First-principles data

compound	symmetry	system	theory	result	experiment
CoRbSe$_{2}$	I-4m2	-	PET-OMat-S (machine-learned potential)	elastic stiffness constant C$_{44}$ 20.33 GPa; Voigt-Reuss-Hill Poisson ratio ν$_{VRH}$ 0.300; longitudinal acoustic velocity (polycrystalline average) 3.525 km s⁻¹; v$_{t}$ (polycrystal) 1.883 km s⁻¹; Debye characteristic temperature from elastic data 212.3 K	-
Pb2MgSSe2	Imm2	+1.5% uniaxial strain along [100], other dimensions held	optB88-vdW	calculated minimum vertical band gap 1.337 eV	-
SnO$_{2}$	Ibam	-	PBEsol	static k value 9.9	SnO2 (P42/mnm): static permittivity = 9 (ceramic)
L12 Pd$_{3}$Cr	-	-	WC	net magnetic moment μ 0.00 μB per atom	-
Pt4Si	I4/m	-	HSE06	density of states within about 0.2 eV of the Fermi energy 0.425 states/eV per atom; elastic stiffness constant C$_{11}$ 321.4 GPa; elastic stiffness constant C$_{12}$ 232.5 GPa; elastic stiffness constant C$_{13}$ 124.4 GPa; elastic stiffness constant C$_{33}$ 267.3 GPa; elastic stiffness constant C$_{44}$ 6.37 GPa	-
NiPd$_{4}$	Immm	-	rVV10	density of states within about 0.2 eV of the Fermi energy 1.614 states/eV per atom; spin polarization near E$_{F}$ -60.74 %; maximum spin magnetic moment on a single atom 0.929 μ_B	-
Si2N2O	Cmc21	-	PBEsol	atomic volume 12.0 Å^3/atom	volume = 11.70 Å³/atom (diffraction)
ZnMg$_{3}$O$_{4}$	R-3m	-0.5% uniaxial strain along [0001]	rigid-ion Morse (force field)	E$_{strain}$ 0.201 meV/atom; longitudinal stress in uniaxial tension (+) or compression (−) -1.364 GPa	-
SnTi$_{6}$Te$_{2}$	P-62m	-	PET-OMat-S (machine-learned potential)	G$_{VRH}$ 32.74 GPa; E$_{Hill}$ 89.32 GPa; elastic stiffness constant C$_{11}$ 155.7 GPa; elastic stiffness constant C$_{12}$ 103.2 GPa; elastic stiffness constant C$_{13}$ 84.15 GPa; elastic stiffness constant C$_{33}$ 138.5 GPa	-
Be$_{2}$FrBO$_{3}$F$_{2}$	R32	-	r2SCAN	direction-averaged hole mass m$_{h}$ (harmonic mean) 2.310 m₀	-
Sn$_{2}$CaTe$_{3}$	P-3m1	-	TM	formation energy per atom -0.74 eV per atom	-
Zn$_{3}$BeS$_{4}$	P-43m	+0.8% uniaxial strain along [001]	HSE06	calculated minimum vertical band gap 3.994 eV	-
Rb2PdAsP	P21/m	-	HSE06	calculated minimum vertical band gap 1.929 eV	-
K2NiF4-type SnBa$_{2}$O$_{4}$	-	-	HSE06	calculated E$_{gap}$ 4.37 eV	-
MgHg5Se4Te2	P3m1	-2% biaxial strain in the (0001) plane	r2SCAN	relative change in the (0001) interplanar spacing 1.731 %	-
Ca$_{5}$As$_{7}$P	Cm	-	PET-OMAD-S+D3(BJ) (machine-learned potential)	atomic volume 23.0 Å^3/atom	-